formula & symmetry & case & functional & remark & result & lab value \\
\hline
MnFe2Al3 & Cmmm & - & PBEsol+SOC & - & density of states within about 0.4 eV of the Fermi energy 0.707 states/eV per atom; largest single-site spin moment (m_max) 2.516 Bohr magnetons; highest atom-resolved orbital moment mL in absolute value 0.054 Bohr magnetons & - \\
Sc6SnSiO2 & Fm-3m & - & HSE12s & - & bulk modulus B0 115 GPa & - \\
Sr2HgO2Cl2 & C2/m & +0.5% biaxial strain in the (001) plane & B3PW91 & - & calculated band gap 5.26 eV & - \\
WC-type ruthenium monoboride & - & - & PET-OMat-S (machine-learned potential) & - & average volume per atom 10.1 Å3/atom & - \\
LaFClI & R3m & - & SG4 & doubtful: it includes the strain energy of another functional's geometry & enthalpy of formation -2.71 eV/atom & - \\
monoclinic silicon dioxide & No. 9 & (010) in-plane biaxial strain of +0.8% & PBEsol+D3 & - & calculated band gap 5.71 eV & unstrained SiO2 (phase not stated): band gap = 9.0 eV (indirect) \\
B2 nickel monoaluminide & No. 221 & under uniaxial strain of -1% in the [110] direction & mBEEF & - & density of states within about 0.2 eV of the Fermi energy 0.392 states/eV per atom; mean Fermi speed 7.352 10⁵ m/s; E(ε) − E(0) 1.105 meV atom⁻¹; uniaxial stress σ (positive in tension) -3.010 GPa & - \\
rhombohedral indium gallium aluminum nitride InGaAl2N4 & No. 166 & - & DFT-PBEsol & without LO-TO splitting & ω_max(Γ) 718 cm^-1 & - \\
orthorhombic tungsten titanium molybdenum telluride W2TiMoTe8 & No. 25 & - & r2SCAN+rVV10 & - & average volume per atom 26.1 Å3/atom & - \\
orthorhombic intermetallic Nb6VAl & No. 65 & - & BLYP & - & calculated band gap 0.00 eV & - \\
orthorhombic Si2CN4 & No. 41 & (001) in-plane biaxial strain of +0.5% & DFT-PBEsol & - & calculated minimum direct band gap 4.324 eV & - \\
rhombohedral ordered In0.25Ga0.75N & No. 160 & strained +1.5% in shear between [1-100] and [11-20] & GW (G0W0 from r2SCAN) & - & calculated minimum direct band gap 1.607 eV & In0.25Ga0.75N (alloy, wurtzite, P63mc): band gap = 2.71 eV (film, spectroscopic ellipsometry) \\
half-Heusler TaIrSn & - & - & evGW0@r2SCAN & - & calculated minimum direct band gap 2.282 eV & smallest direct gap = 2.4 eV (powder, diffuse reflectance) \\
monoclinic Cs2Cd2BrCl5 & No. 8 & - & DFT-PBEsol & - & εs 8.3 & - \\
orthorhombic barium manganese nitride BaMnN3 & No. 63 & - & hybrid DFT (HSE06) & - & enthalpy of formation -0.10 eV/atom & - \\
hexagonal nickel indium silicide Ni3InSi2 & No. 191 & - & rSCAN & - & density of states within about 0.2 eV of the Fermi energy 0.283 states/eV per atom & - \\